Calculated properties

Q: What does PET-OMat-S+D3(BJ) (machine-learned potential) give for 3R-MoS2 (space group R3m)?
A: The atomic volume is 17.5 Å3/atom.
In the lab, it shows a volume of 17.73 Å³/atom (diffraction).

Q: What does PBE+D3(BJ) give for ReMoS2Se2 (space group P3m1)?
A: The atomic volume is 18.1 Å3/atom.

Q: What does PET-OMAD-S (machine-learned potential) give for simple cubic germanium?
A: The Voigt–Reuss–Hill shear modulus is 26.33 GPa, the E_VRH is 70.29 GPa, the single-crystal elastic constant C11 is 156.5 GPa, the single-crystal elastic constant C12 is 28.19 GPa, the single-crystal elastic constant C44 is 13.06 GPa and the isotropic Poisson ratio (VRH) is 0.335.
In the lab, Ge (Fd-3m) shows a shear modulus of 54.5 GPa (isotropic aggregate from single-crystal elastic constants) and a Young's modulus of 138 GPa. In the lab, Ge (diamond, Fd-3m) shows a Poisson's ratio of 0.26 (300 K).

Task: estimate the PBE+D3(BJ) result for 1T-hafnium(IV) sulfide (space group P-3m1, trigonal) (biaxially strained by -1% in the (0001) plane).
Answer: lowest q = 0 optical phonon frequency ν_opt (minus sign if imaginary) 153.2 cm⁻¹, mean clamped-ion dielectric constant 9.382 and orientationally averaged refractive index in the long-wavelength limit 3.063
Measurements on unstrained HfS2 (CdI2 type, P-3m1) find an electronic permittivity of 6.2 (in the basal plane, 298 K, infrared reflectance). Measurements on unstrained HfS2 (P-3m1) find a refractive index of 2.49.

Task: estimate the revTPSS result for ordered Sc0.5In0.5N (space group Cm, monoclinic) (remark: doubtful).
Answer: directional harmonic mean hole mass ⟨1/m_h*⟩⁻¹ 0.547 mₑ

Q: What does HSE06@PBE give for Sr2PbSnO6 (space group I4/m) (at 6 GPa)?
A: The calculated band gap is 2.25 eV.

Task: estimate the DFT-PBEsol result for Hg2ZnTe3 (space group C2, monoclinic) (biaxially strained by +2% in the (100) plane).
Answer: E_strained − E_unstrained 3.293 meV/atom and mean in-plane normal stress in the tension-positive convention 0.865 GPa

Task: estimate the MACE-MPA-0 (machine-learned potential) result for ordered AlIn0.5Ga0.5O3 (space group P-3m1, trigonal).
Answer: lowest q = 0 optical phonon frequency ν_opt (minus sign if imaginary) 93.75 cm⁻¹

Q: What does LDA (VWN) give for 2H-barium manganese trioxide (space group P6_3/mmc, hexagonal) (remark: not the ground state)?
A: The largest on-site spin moment is 2.546 μ_B.
In experiments on BaMnO3 (P63/mmc), the ordered moment is 1.31 μB (for Mn, 1.7 K, neutron powder diffraction).

Q: What does DFT-PBEsol give for MnCr2O4 (manganese(II) chromite) (space group I4_1md, tetragonal) (biaxially strained by +1.5% in the (100) plane)?
A: The atomic volume is 10.5 Å3/atom.
Experimentally, unstrained MnCr2O4 (Fd-3m) has a volume of 10.72 Å³/atom (diffraction).

Task: estimate the DFT-PBE result for ordered Sc0.5Ga0.5N (space group R-3m, rhombohedral).
Answer: mass per unit volume 5.578 g/cm³, ⟨d_NN⟩ 2.187 Å, lattice parameter a 3.123 Å, c-axis length 30.17 Å and ⟨d⟩ from the Ga site to its 6 NNs 2.172 Å

Task: estimate the DFT (LDA) result for zinc-blende niobium(III) nitride.
Answer: atomic volume 12.9 Å3/atom
In the lab, NbN (Fm-3m) shows a volume of 10.50 Å³/atom (diffraction).